First-principles data

compound & space group & case & theory & remark & result & measured \\
\hline
MoW3Se8 & - & sheet, +2% biaxial strain in its plane & r2SCAN & - & theoretical band gap Eg 1.38 eV & - \\
In2PAs & R3m, No. 160 & - & PBE & - & cell volume per atom 28.0 Å³ per atom & - \\
LiErSe2 & R-3m, No. 166 & (0001) plane strained biaxially by +2.4%, remaining dimensions unchanged & PBE & doubtful & electronic DOS in a window of about ±0.2 eV centered on the Fermi energy 0.784 states/eV per atom; degree of spin polarisation around EF -66.49 % & - \\
Ca3GeS & Imma, No. 74 & -1.5% uniaxial strain parallel to [010] & HSE06@PBE & - & theoretical lowest direct bandgap 1.175 eV & - \\
TaNb & P4/nmm, No. 129 & P4/nmm atomic arrangement with 75% mixed pairs & PBE & - & theoretical band gap Eg 0.00 eV & - \\
Pt6CuAl & P4/mmm, No. 123 & - & PBEsol & - & electronic DOS in a window of about ±0.2 eV centered on the Fermi energy 0.902 states/eV per atom & - \\
carborundum & Pnnm, No. 58 & - & GFN1-xTB (tight binding) & without LO-TO splitting & ω_max(Γ) 852 cm^-1 & SiC (3C (zinc blende), F-43m): highest zone-centre phonon 797.5 cm⁻¹ (292 K, FTIR reflectance) \\
Be4I5Br3 & P1, No. 1 & at a pressure of 0.5 GPa & LDA & - & CBM effective mass 0.44 m₀ & - \\
titania & P6222, No. 180 & strained +1.5% in shear between [1-100] and [11-20] & Buckingham (force field) & - & energy difference ΔE with respect to the unstrained lattice 0.190 meV/atom; σ_shear 0.189 GPa & - \\
Pb2HfSnO6 & P4/mmm, No. 123 & at a pressure of 20 GPa & PBE0@PBE & - & theoretical lowest direct bandgap 4.305 eV & - \\
V3Al2C & P4132, No. 213 & - & PBE & - & E_f -0.40 eV/atom & - \\
PtCo3Ge2Si2 & Pm, No. 6 & at a pressure of 3 GPa & PBEsol & doubtful: the average over energy may be far from the value at the Fermi level itself, and can even change the other way & electronic DOS in a window of about ±0.2 eV centered on the Fermi energy 0.393 states/eV per atom & - \\